{"compound": "InGa4N5", "space_group": "I-4m2, No. 119", "method": "PBEsol", "calculated smallest valence-to-conduction band gap at the same k-point [eV]": 1.010, "experiment": "InGa4N5 (alloy, P63mc): band gap 2.66 eV (film, 45 nm, band-edge photoluminescence peak)"}
{"compound": "HfNb2CN2", "space_group": "P3m1, No. 156", "system": "-1.5% biaxial strain in the (0001) plane", "method": "r2SCAN", "mean density of states in a window of roughly ±0.2 eV centred on EF [states/eV per atom]": 0.392}
{"compound": "BaLaMn2O6", "space_group": "P4/mmm, No. 123", "system": "spins ferromagnetic", "method": "PBE", "a-axis length [Å]": 3.942, "c [Å]": 7.868, "ρ_calc [g/cm^3]": 6.548, "average nearest-neighbor distance [Å]": 2.120}
{"compound": "Sr2NbWO6", "space_group": "P4/m, No. 83", "system": "at 8 GPa", "method": "LDA", "volume per atom [Å³ per atom]": 12.0}
{"compound": "AgScSe2", "space_group": "R-3m, No. 166", "method": "PBE", "calculated smallest valence-to-conduction band gap at the same k-point [eV]": 1.439}
{"compound": "Mn2PtPd", "space_group": "Pmmm, No. 47", "method": "PET-OMat-S (machine-learned potential)", "remark": "doubtful: it relaxed to a cell whose proportions differ from the given one's by over 8%", "formation energy from the elements [eV atom⁻¹]": -0.30}
{"compound": "SnZnO2", "space_group": "P4mm, No. 99", "system": "at 1.5 GPa", "method": "HSE06@PBE", "calculated E_gap [eV]": 1.82}
{"compound": "Hf4ZnPbC2", "space_group": "P-6m2", "method": "MACE-MPA-0 (machine-learned potential)", "GH [GPa]": 75.94, "Young's modulus (Voigt–Reuss–Hill average) [GPa]": 190.4, "elastic stiffness constant C11 [GPa]": 257.8, "elastic stiffness constant C12 [GPa]": 102.3, "elastic stiffness constant C13 [GPa]": 68.68, "elastic stiffness constant C33 [GPa]": 187.9}
{"compound": "half-Heusler ScNiBi", "system": "-0.8% biaxial strain in the (001) plane", "method": "PBEsol", "strain energy per atom [meV per atom]": 1.773, "mean in-plane stress (negative in compression) [GPa]": -1.741}
{"compound": "K3Sb", "space_group": "P63/mmc", "method": "PBEsol", "GH [GPa]": 6.81, "Young's modulus (Voigt–Reuss–Hill average) [GPa]": 17.39, "elastic stiffness constant C11 [GPa]": 24.77, "elastic stiffness constant C12 [GPa]": 11.50, "elastic stiffness constant C13 [GPa]": 3.89}
{"compound": "In2GaAlSe6", "system": "ultrathin sheet", "method": "PBEsol", "a-axis length [Å]": 3.800, "lattice parameter b [Å]": 11.49, "average nearest-neighbor distance [Å]": 2.484, "separation of the outermost nuclei along the surface normal [Å]": 3.731, "smallest first-neighbour distance of selenium [Å]": 2.338, "longest Se–X distance (X = first-shell neighbor) [Å]": 2.708}
{"compound": "beta-MoB", "space_group": "Cmcm, No. 63", "method": "PBE", "volume per atom [Å³ per atom]": 10.4, "experiment": "MoB (I41/amd): volume 10.23 Å³/atom (diffraction)"}